With r2SCAN+rVV10, we obtain for BaZnS$_{2}$ (barium zinc sulfide) (No. 36) a mean atomic volume of 24.4 Å³ per atom.
Calculations on Ba$_{4}$OBr$_{6}$ (No. 186) with r2SCAN+rVV10 yield a mean atomic volume of 33.0 Å³ per atom.
With r2SCAN+rVV10, we obtain for Rb$_{3}$NO$_{2}$Br$_{2}$ (No. 1) a mean atomic volume of 29.9 Å³ per atom.
Calculations on Y3Sc3OsTe2 (P-62m) with r²SCAN yield a mean atomic volume of 24.7 Å³ per atom.
With r²SCAN, we obtain for Cu$_{2}$BiSbSe$_{4}$ (No. 31) a mean atomic volume of 27.9 Å³ per atom.
Calculations on La$_{2}$BC$_{2}$ (No. 139) with GGA-PBE yield a mean atomic volume of 17.4 Å³ per atom.
With r²SCAN, we obtain for TbScW2C3 (Cm) a mean atomic volume of 14.0 Å³ per atom.
Calculations on the Th-In compound ThIn (No. 57) with r²SCAN yield a mean atomic volume of 28.6 Å³ per atom.
Calculations on Au$_{2}$HgP$_{2}$ (gold mercury phosphide) (No. 63) with r²SCAN yield a mean atomic volume of 21.0 Å³ per atom.
Calculations on Ti3Fe4Ru2Si3 (I4/mmm) with r²SCAN yield a mean atomic volume of 12.0 Å³ per atom.
With HSE, we obtain for rutile MnF$_{2}$ a mean atomic volume of 13.2 Å³ per atom. Experimentally, it has a volume of 13.11 Å³/atom (diffraction).
Calculations on PbI$_{2}$ (lead iodide) (No. 51) with r2SCAN+rVV10 yield a mean atomic volume of 43.6 Å³ per atom. Experimentally, PbI2 (R-3m) has a volume of 41.84 Å³/atom (diffraction).